compound; symmetry; theory; result; expt.
Cu2P2O7; P-1, No. 2; HSE06+D3; "HSE06 bulk modulus 69 GPa; shear modulus (HSE06) 35 GPa; HSE06 Young's modulus 90 GPa"; -
Be2Al6O11; P-1, No. 2; HSE06; "HSE06 bulk modulus 229 GPa; shear modulus (HSE06) 147 GPa; HSE06 Young's modulus 364 GPa"; -
zircon-type LuPO4; I41/amd; HSE06; "HSE06 bulk modulus 153 GPa; shear modulus (HSE06) 73 GPa; HSE06 Young's modulus 188 GPa"; bulk modulus 169.3 GPa (Hill average of elastic constants measured by Brillouin scattering), shear modulus 73.3 GPa (Hill average of elastic constants measured by Brillouin scattering), Young's modulus 192.1 GPa (Hill average of elastic constants measured by Brillouin scattering)
ordered Mg2Ge0.25Si0.75O4; P-4m2, No. 115; HSE06; "HSE06 bulk modulus 187 GPa; shear modulus (HSE06) 121 GPa; HSE06 Young's modulus 298 GPa"; -
Sr3MgAs6O18I2; P3, No. 143; HSE06+D3; "HSE06 bulk modulus 67 GPa; shear modulus (HSE06) 39 GPa; HSE06 Young's modulus 98 GPa"; -
BaTa2Se4; Pmm2, No. 25; HSE06; "HSE06 bulk modulus 70 GPa; shear modulus (HSE06) 35 GPa; HSE06 Young's modulus 90 GPa"; -
ordered AgThNTe0.5Se0.5; P4mm, No. 99; HSE06; "HSE06 bulk modulus 78 GPa; shear modulus (HSE06) 42 GPa; HSE06 Young's modulus 107 GPa"; -
KNbF6; Fm-3m; HSE06; "HSE06 bulk modulus 15 GPa; shear modulus (HSE06) 5 GPa; HSE06 Young's modulus 14 GPa"; -
Zn2V2O7; P-1, No. 2; HSE06; "HSE06 bulk modulus 81 GPa; shear modulus (HSE06) 31 GPa; HSE06 Young's modulus 82 GPa"; Zn2V2O7 (C2/c): bulk modulus 58 GPa (powder, synchrotron XRD under pressure)
TiWC2; P63/mmc; HSE06; "HSE06 bulk modulus 352 GPa; shear modulus (HSE06) 252 GPa; HSE06 Young's modulus 609 GPa"; -
In4Sb3As; P-43m; HSE06+D3; "HSE06 bulk modulus 54 GPa; shear modulus (HSE06) 25 GPa; HSE06 Young's modulus 66 GPa; K/G 2.14; minimum single-crystal shear modulus G_min 16.7 GPa"; -
full-Heusler ScPd2Pb; -; HSE06; "HSE06 bulk modulus 122 GPa; shear modulus (HSE06) 35 GPa; HSE06 Young's modulus 95 GPa"; -
calcite-type FeBO3; -; HSE06; "HSE06 bulk modulus 198 GPa; shear modulus (HSE06) 105 GPa; HSE06 Young's modulus 267 GPa"; bulk modulus 200.1 GPa (rhombohedral calcite-type, low-pressure high-spin, single crystal, 298 K, single-crystal XRD), shear modulus 115.1 GPa (trigonal, 298 K, Hill average from measured single-crystal stiffnesses, Brillouin scattering)
BeAl2O4; Pnma, No. 62; HSE06; "HSE06 bulk modulus 238 GPa; shear modulus (HSE06) 163 GPa; HSE06 Young's modulus 397 GPa"; bulk modulus 242 GPa (olivine, single crystal, 300 K, isothermal, K' fixed at 4, natural sample, high-pressure X-ray diffraction), shear modulus 160 GPa (chrysoberyl, single crystal, 298 K, isotropic average), Young's modulus 446 GPa
spinel ZnSc2S4; -; HSE06; "HSE06 bulk modulus 81 GPa; shear modulus (HSE06) 36 GPa; HSE06 Young's modulus 95 GPa"; -
CsCe(CO3)2; C2/c, No. 15; HSE06; "HSE06 bulk modulus 50 GPa; shear modulus (HSE06) 20 GPa; HSE06 Young's modulus 53 GPa"; -
theta-TaN; P-6m2, No. 187; HSE06; "HSE06 bulk modulus 374 GPa; shear modulus (HSE06) 274 GPa; HSE06 Young's modulus 660 GPa"; "bulk modulus 369 GPa (powder, synchrotron XRD in a diamond anvil cell to 41 GPa); TaN (ε, P-62m): Young's modulus 575.65 GPa (293 K)"
Mo3ReO12; P1, No. 1; HSE06; "HSE06 bulk modulus 50 GPa; shear modulus (HSE06) 56 GPa; HSE06 Young's modulus 123 GPa"; -
BaSrIn4; P-6m2; HSE06; "HSE06 bulk modulus 36 GPa; shear modulus (HSE06) 30 GPa; HSE06 Young's modulus 70 GPa"; -
YTiNbMo2O12; Cm, No. 8; HSE06+D3; "HSE06 bulk modulus 63 GPa; shear modulus (HSE06) 40 GPa; HSE06 Young's modulus 99 GPa"; -
Ru2TaIn; Fm-3m, No. 225; HSE06; "HSE06 bulk modulus 250 GPa; shear modulus (HSE06) 139 GPa; HSE06 Young's modulus 352 GPa"; -
Zr3OsB4; Pmmm, No. 47; HSE06; "HSE06 bulk modulus 247 GPa; shear modulus (HSE06) 203 GPa; HSE06 Young's modulus 478 GPa"; -
Ba5SrAuScHf2Ti2O18; I-4m2; HSE06; "HSE06 bulk modulus 166 GPa; shear modulus (HSE06) 102 GPa; HSE06 Young's modulus 254 GPa"; -
MgWN2; R3m, No. 160; HSE06; "HSE06 bulk modulus 283 GPa; shear modulus (HSE06) 207 GPa; HSE06 Young's modulus 499 GPa"; -
YScAl2O6; Pmc21; HSE06; "HSE06 bulk modulus 220 GPa; shear modulus (HSE06) 125 GPa; HSE06 Young's modulus 315 GPa"; -
Tl4In2TeSe4; Cmc21, No. 36; HSE06+D3; "HSE06 bulk modulus 23 GPa; shear modulus (HSE06) 10 GPa; HSE06 Young's modulus 27 GPa; average elastic wave velocity v_m 1.33 km s⁻¹; minimum single-crystal shear modulus G_min 5.8 GPa"; -
LuAlB2O6; C2/c, No. 15; HSE06; "HSE06 bulk modulus 230 GPa; shear modulus (HSE06) 151 GPa; HSE06 Young's modulus 373 GPa"; -
Hf2GaSb3; P-4m2, No. 115; HSE06; "HSE06 bulk modulus 103 GPa; shear modulus (HSE06) 71 GPa; HSE06 Young's modulus 173 GPa"; -
LiBa2LaBe2(CO3)6; C2, No. 5; HSE06; "HSE06 bulk modulus 52 GPa; shear modulus (HSE06) 22 GPa; HSE06 Young's modulus 58 GPa; ratio of minimum linear compressibility to volume compressibility -5.4 %; minimum single-crystal shear modulus G_min 7.4 GPa"; -
Zn2RhIr3S8; P-43m, No. 215; HSE06; "HSE06 bulk modulus 122 GPa; shear modulus (HSE06) 56 GPa; HSE06 Young's modulus 146 GPa"; -
CsTl3In4Se6; C2/m; HSE06+D3; "HSE06 bulk modulus 29 GPa; shear modulus (HSE06) 14 GPa; HSE06 Young's modulus 36 GPa; average elastic wave velocity v_m 1.64 km s⁻¹; minimum single-crystal shear modulus G_min 4.9 GPa"; -
NaMgScWO6; P21, No. 4; HSE06; "HSE06 bulk modulus 144 GPa; shear modulus (HSE06) 78 GPa; HSE06 Young's modulus 198 GPa"; -